- rutile iridium oxide: DFT-LDA volume 10.3 Å³ per atom [measured: volume 10.68 Å³/atom (diffraction)]
- WReO6 (P4/mmm), neutral Re-on-W antisite, 32-atom cell: GGA-PBE avg. 1NN radial relaxation around the defect (+ outward, − inward) -0.019 Å, greatest distance moved by any host atom 0.024 Å
- zirconia (100) (P42/nmc), d_slab = 10.9 Å: HSE03 (remark: doubtful: the cells may differ in a second way, such as a distortion that only some of them made, so their differences needn't come from the stated change) calculated bandgap 4.86 eV [measured: bulk ZrO2 (tetragonal, P42/nmc): band gap 5.8 eV]
- Na2BrCl (P4/mmm), (110) surface, 14.4 Å film: PBE0@PBE E_vac − E_VBM 7.86 eV
- InAlPAs (P3m1), aluminum-site gallium (GaAl) (site 1 of 3), 1/9 substitution: r2SCAN meta-GGA a 4.079 Å, c-axis length 20.19 Å, average distance from the impurity site to the 4 nearest atoms 2.463 Å, change in average atomic volume -0.097 %
- Bi3SbTe6 (Cm), ultrathin sheet, 2 ML: HSE06@PBE calculated minimum direct band gap 0.924 eV
- α-LiSiNO (100), d_slab = 10.4 Å: GGA-PBEsol surface energy 1.67 J m⁻²
- SrHfSb2 (R-3m), neutral hafnium-site vacancy (VHf), 28-atom supercell: GGA-PBEsol mean density of states in a window of roughly ±0.4 eV centred on EF 0.425 states/eV per atom
- Sn2GeSeTe2 (P3m1): PET-MAD-S 1.6 (machine-learned potential) formation energy -0.23 eV per atom
- MoCr2Ge6 (C222), (001) surface, 20.0 Å film: SevenNet-0 (machine-learned potential) surface energy 0.91 J m⁻²
- K2HgO2 (100) (I4/mmm), d_slab = 5.8 Å: PBE+D3(BJ) (remark: doubtful: it includes the strain energy of another functional's geometry) surface energy 0.67 J m⁻²
- TiCo2Al (P4/mmm), (110) surface, 6.2 Å film: GGA-PBEsol surface energy 2.10 J m⁻²
- Mg4AlInB12 (Immm): r2SCAN meta-GGA (remark: doubtful: it includes the strain energy of another functional's geometry) formation energy referenced to the P6/mmm phases of Mg2AlB6 and Mg2InB6 29.33 meV per atom
- AgCuIn4 (I422): PET-MAD-S 1.6 (machine-learned potential) formation energy -0.01 eV per atom
- MgCdSSe (11-20) (P3m1), d_slab = 8.3 Å: r2SCAN meta-GGA E_vac − E_VBM 6.56 eV
- BN (Fmm2), sheet, 5 layers: HSE06@PBE calculated minimum direct band gap 5.812 eV [measured: BN (hexagonal (layered), P63/mmc): smallest direct gap 6.42 eV (film, 300 K, photocurrent excitation spectroscopy)]